Li2MgTiO4 in I-4 / DD-r2SCANH / calculated band gap: 8.56 eV
Li5AgAs2 in P-4m2 / DD-r2SCANH with spin-orbit coupling / calculated band gap: 1.74 eV
CrSBr in Pmmn / HSE06 / calculated band gap: 1.78 eV [experiment: band gap 1.54 eV (FeOCl-type layered, scanning tunnelling spectroscopy)]
beta-CuAlCl4 / HSE06 / calculated band gap: 4.61 eV [experiment: CuAlCl4 (P-42c): optical gap 4.3 eV (powder, diffuse reflectance edge)]
Th2N2Te in I4/mmm / r2SCAN / calculated band gap: 2.04 eV
InGa3SeS3 in P3m1 / vdW-DF-cx / calculated band gap: 1.08 eV
CdZnAs4 in F222 / r2SCAN+rVV10 / calculated band gap: 0.78 eV
GaAlO3 in R-3 / r2SCAN / calculated band gap: 4.98 eV [experiment: GaAlO3 (alloy, R-3c): band gap 6.45 eV (film, XPS energy-loss onset)]
Cd3SCl4 in R3m, start: r²SCAN / GW (G0W0@r2SCAN) / calculated band gap: 3.40 eV
K4Lu3SbSe8 in R-3m / r2SCAN+rVV10 / calculated band gap: 2.17 eV
NaCl-type SnS / HSE06 / calculated band gap: 0.00 eV [experiment: SnS (orthorhombic, Pnma): band gap 1.1 eV (approximate)]
hexagonal InGaO3 / r2SCAN+rVV10 / calculated band gap: 2.23 eV [experiment: InGaO3 (β-Ga2O3 type, C2/m): band gap 3.3 eV (approximate)]
In2SiF6 in Fm-3m / HSE06 / calculated band gap: 4.89 eV
MgF in P4/nmm / r2SCAN / calculated band gap: 0.00 eV
BeCN2 in Fmm2 / HSE06 / calculated band gap: 4.06 eV
TlFeS2 in C2/m / HSE06 / calculated band gap: 2.18 eV
RbNaH2 in R-3m / HSE06 / calculated band gap: 3.96 eV
PoS2 in R-3m / HSE06 / calculated band gap: 1.19 eV
Li4Al3Ge3O12I in P-43n / G0W0 with spin-orbit coupling / calculated band gap: 6.28 eV
MgCu2-type BaPt2 / PBE / calculated band gap: 0.00 eV
Na2AgBiBr6 in R3 / HSE06 / calculated band gap: 3.27 eV
InOBr in Pmmn / HSE06 / calculated band gap: 3.26 eV
AlRhO3 in R-3 / HSE06 / calculated band gap: 3.46 eV
TiRhSn in F-43m / r2SCAN+rVV10 / calculated band gap: 0.00 eV